DFT results

Crystal; Case; Method; Atomic volume [Å3/atom]; experimental value
B1 ZnO; under uniaxial strain of -0.5% in the [111] direction; r2SCAN; 9.7; unstrained ZnO (P63mc): volume = 11.90 Å³/atom (293 K, diffraction)